According to DFT-PBEsol, SnGe2SiO8 in Cmmm, No. 65 has a lattice constant a of 6.235 Å, a lattice constant b of 6.347 Å and a lattice constant c of 5.866 Å. According to DFT (r2SCAN), ordered Mg0.75Zn0.25O in Imm2, No. 44 has a lattice constant a of 3.482 Å, a lattice constant b of 16.92 Å and a lattice constant c of 6.014 Å. According to DFT (r2SCAN), Ba2MnO3 (barium manganese oxide) in C2/c, No. 15 (remark: not the ground state) has a lattice constant a of 5.877 Å, a lattice constant b of 11.53 Å, a lattice constant c of 12.69 Å and a β of the conventional cell of 93.43 °. At the DFT (r2SCAN) level, a hydrogen dopant on an oxygen site (H(O)) (site 2 of 2) in ScInO3 (scandium indium oxide) in R3, No. 146 (1 out of 24) shows a lattice constant a of 5.464 Å, a lattice constant c of 14.93 Å, a mean distance from the doped site to its 4 nearest neighbours of 2.222 Å and a change in volume per atom of 0.003 %. At the DFT-PBEsol level, Al substituting for Mg in Mg2TiIn3S8 in R-3m (1 in 4) shows a lattice constant a of 7.511 Å, a lattice constant c of 18.36 Å, a mean distance from the doped site to its 4 nearest neighbours of 2.327 Å and a change in volume per atom of -1.115 %. According to DFT (r2SCAN), Mo2Si3C5 in Imm2, No. 44 has a lattice constant a of 3.178 Å, a lattice constant b of 15.28 Å, a lattice constant c of 4.726 Å, a density of 4.865 g/cm³, a mean distance to the nearest neighbour of 1.920 Å and a shortest distance between two atoms of 1.882 Å. At the DFT (r2SCAN) level, a lead dopant on a titanium site (Pb(Ti)) (site 1 of 4) in HfZr2Ti4N7 (hafnium zirconium titanium nitride) in R3m, No. 160 (doped with 8.33% lead) shows a lattice constant a of 3.171 Å, a lattice constant c of 53.62 Å, a mean distance from the doped site to its 6 nearest neighbours of 2.487 Å and a change in volume per atom of 4.620 %. At the DFT (r2SCAN) level, Se substituting for Te (site 3 of 6) in a sheet of SnSb3Te6 (1 in 12) shows a lattice constant a of 4.243 Å, a lattice constant b of 7.404 Å, a height between the outermost atoms of 7.397 Å, a mean distance from the doped site to its 6 nearest neighbours of 3.094 Å and a change in area per atom of -0.890 %. According to r²SCAN+D3(BJ), an antimony dopant on a tungsten site (Sb(W)) (next to 6 Te) in W2V2S5Te3 in P3m1, No. 156 (1 out of 6) has a lattice constant a of 3.309 Å, a lattice constant c of 26.25 Å, a mean distance from the doped site to its 6 nearest neighbours of 2.935 Å and a change in volume per atom of 1.722 %. According to DFT-PBEsol, Ba3Cu4Sb4 (barium copper antimonide) in P-1, No. 2 has a lattice constant a of 4.543 Å, a lattice constant b of 4.739 Å and a lattice constant c of 13.47 Å. According to DFT (r2SCAN), a manganese dopant on a lithium site (Mn(Li)) in layered lithium niobite (doped with 5.56% manganese) has a lattice constant a of 2.906 Å, a lattice constant c of 10.51 Å, a mean distance from the doped site to its 6 nearest neighbours of 2.135 Å and a change in volume per atom of 0.842 %. According to DFT (r2SCAN), CaCuAs (calcium copper arsenide) in P-6m2, No. 187 has a lattice constant a of 4.104 Å, a lattice constant c of 4.144 Å, a density of 4.905 g/cm³, a mean distance to the nearest neighbour of 2.629 Å and a shortest distance between two atoms of 2.369 Å. At the DFT (r2SCAN) level, a ruthenium dopant on a tungsten site (Ru(W)) in tungsten(VI) oxide in P-42_1m, No. 113 (1 out of 8) shows a lattice constant a of 7.533 Å, a lattice constant c of 3.909 Å, a mean distance from the doped site to its 6 nearest neighbours of 1.900 Å and a change in volume per atom of -0.565 %. According to DFT (r2SCAN), an oxygen dopant on a fluorine site (O(F)) in SrMnF6 (strontium manganese fluoride) in R-3m, No. 166 (1 out of 24) (remark: doubtful) has a lattice constant a of 7.116 Å, a lattice constant c of 6.783 Å, a mean distance from the doped site to its nearest neighbour of 1.731 Å and a change in volume per atom of 0.084 %. At the DFT (r2SCAN) level, intermetallic Hf2IrCo2 in P4/mbm, No. 127 shows a lattice constant a of 6.671 Å, a lattice constant c of 3.377 Å, a density of 14.74 g/cm³, a mean distance to the nearest neighbour of 2.417 Å and a shortest distance between two atoms of 2.187 Å. According to DFT (r2SCAN), a rhodium dopant on a gallium site (Rh(Ga)) in digallium pentatelluride in I4/m, No. 87 (1 out of 8) has a lattice constant a of 8.051 Å, a lattice constant c of 6.990 Å, a mean distance from the doped site to its 4 nearest neighbours of 2.586 Å and a change in volume per atom of -1.138 %. According to DFT (r2SCAN), an indium dopant on a zinc site (In(Zn)) in intermetallic Ca3Ni7Zn2 in C2/m, No. 12 (1 out of 6) has a lattice constant a of 8.848 Å, a lattice constant b of 5.109 Å, a lattice constant c of 8.505 Å, a mean distance from the doped site to its 6 nearest neighbours of 2.549 Å and a change in volume per atom of 1.787 %. According to rev-vdW-DF2, NbS3-I in P-1 has a lattice constant a of 4.972 Å, a lattice constant b of 6.747 Å, a lattice constant c of 9.142 Å, a density of 4.126 g/cm³, a mean distance to the nearest neighbour of 2.262 Å and a mean distance from Nb to its 8 nearest neighbours of 2.566 Å. Experiment gives it a = 4.963, b = 6.73, c = 9.144 Å (single crystal, single-crystal X-ray diffraction, on the paper's own axes) and a density of 4.143 g/cm³ (distorted ZrSe3 type). At the r²SCAN+D3(BJ) level, a bismuth dopant on a hafnium site (Bi(Hf)) in ordered Hf0.5Ti0.5Te2 in P2/m, No. 10 (1 out of 4) shows a lattice constant a of 6.599 Å, a lattice constant b of 3.937 Å, a lattice constant c of 6.844 Å, a mean distance from the doped site to its 6 nearest neighbours of 3.053 Å and a change in volume per atom of 2.532 %. According to DFT (r2SCAN), a lanthanum dopant on a barium site (La(Ba)) (14-fold site) in intermetallic Ba5Bi3 in P6_3/mcm, No. 193 (1 out of 20) has a lattice constant a of 10.20 Å, a lattice constant c of 7.970 Å, a mean distance from the doped site to its 14 nearest neighbours of 3.964 Å and a change in volume per atom of -1.337 %. According to DFT-PBEsol, intermetallic FeCoGa in I4mm, No. 107 has a lattice constant a of 2.840 Å, a lattice constant c of 8.579 Å, a density of 8.855 g/cm³, a mean distance to the nearest neighbour of 2.433 Å and a shortest distance between two atoms of 2.412 Å. At the DFT (r2SCAN) level, intermetallic Rh8Al in I4/mmm, No. 139 shows a lattice constant a of 8.056 Å, a lattice constant c of 3.808 Å, a density of 11.43 g/cm³, a mean distance to the nearest neighbour of 2.676 Å and a shortest distance between two atoms of 2.673 Å. According to DFT (r2SCAN), RbCrSnSe4 (rubidium chromium tin selenide) in Pm, No. 6 has a lattice constant a of 6.534 Å, a lattice constant b of 3.850 Å and a lattice constant c of 8.550 Å. At the r²SCAN+D3(BJ) level, Se substituting for Te (6-fold site) in Te4O9 in R-3 (1 in 8) shows a lattice constant a of 9.231 Å, a lattice constant c of 14.36 Å, a mean distance from the doped site to its 6 nearest neighbours of 1.814 Å and a change in volume per atom of -2.663 %.